With r2SCAN+D4+SOC, we obtain for Al2GaIn2Sb5 in No. 160 (at 1 GPa) a cell volume per atom of 31 Å³/atom.

Calculations on Pb4S2SeTe in No. 99 with SCAN yield a cell volume per atom of 30 Å³/atom.

With SG4, we obtain for cubic antiperovskite Ca3GeO a cell volume per atom of 21 Å³/atom. Measurements on Ca3GeO (Pm-3m) find a volume of 21.14 Å³/atom (diffraction).

With PET-MAD-S 1.6 (machine-learned potential), we obtain for KScIn2I5Cl in P1 a cell volume per atom of 42 Å³/atom.

With hybrid DFT (HSE06), we obtain for AlAs2In3Sb2 in No. 5 (at 1 GPa) a cell volume per atom of 30 Å³/atom.

With DFT-PBEsol, we obtain for AlGa2V3Zn6 in No. 12 a cell volume per atom of 14 Å³/atom.

With HISS, we obtain for Ta3NbMo2C6 in P3m1 a cell volume per atom of 11 Å³/atom.

With hybrid DFT (HSE06), we obtain for C2NbV2 in No. 166 a cell volume per atom of 11 Å³/atom.

Calculations on FrLuSe2 in R-3m (+0.8% biaxial strain in the (10-10) plane) with r2SCAN+SOC yield a cell volume per atom of 32 Å³/atom.

Calculations on BaRhCoP2 in I-4m2 with DFT (r2SCAN) yield a cell volume per atom of 19 Å³/atom.

With DFT (r2SCAN), we obtain for ordered Mg1.5Zn0.5Ag in No. 123 a cell volume per atom of 18 Å³/atom.

With rigid-ion Morse (force field), we obtain for dimagnesium silicate in No. 122 a cell volume per atom of 12 Å³/atom. Experiment gives Mg2SiO4 (Pnma) a volume of 10.37 Å³/atom (diffraction).

With PET-MAD-S 1.6 (machine-learned potential), we obtain for Au3Pd in No. 25 a cell volume per atom of 17 Å³/atom.

Calculations on Ca2Ta2O7 in Fd-3m with MS1 yield a cell volume per atom of 13 Å³/atom. As measured, Ca2Ta2O7 (Fd-3m) has a volume of 12.67 Å³/atom (diffraction).

Calculations on zinc-blende indium(III) nitride (+1.6% biaxial strain in the (001) plane) with SCAN0 yield a cell volume per atom of 15 Å³/atom. Experimentally, unstrained InN (P63mc) has a volume of 15.39 Å³/atom (diffraction).

Calculations on CdI2-type vanadium(II) iodide (-1.5% uniaxial strain along [1-100]) with MACE-MPA-0+D3(BJ) (machine-learned potential) yield a cell volume per atom of 32 Å³/atom.

With OFR2, we obtain for Al2O5Zr in No. 63 a cell volume per atom of 11 Å³/atom.

With SevenNet-0 (machine-learned potential), we obtain for C4Ca3Fe4La in No. 107 a cell volume per atom of 17 Å³/atom.

With r2SCAN-L, we obtain for Au2InPdSb2 in No. 115 a cell volume per atom of 24 Å³/atom.

With r2SCAN0, we obtain for SSeSnSr in No. 123 a cell volume per atom of 28 Å³/atom.

With hybrid DFT (HSE06), we obtain for IrMnSnTi in No. 216 a cell volume per atom of 15 Å³/atom.

With AM05, we obtain for CdAs2 in I4122 (at 4.5 GPa) a cell volume per atom of 23 Å³/atom.

Calculations on C4Si2Ti5W in No. 156 with DFT (r2SCAN) yield a cell volume per atom of 12 Å³/atom.

Calculations on ordered K2S0.5Se0.5 in No. 166 with DFT (r2SCAN) yield a cell volume per atom of 36 Å³/atom.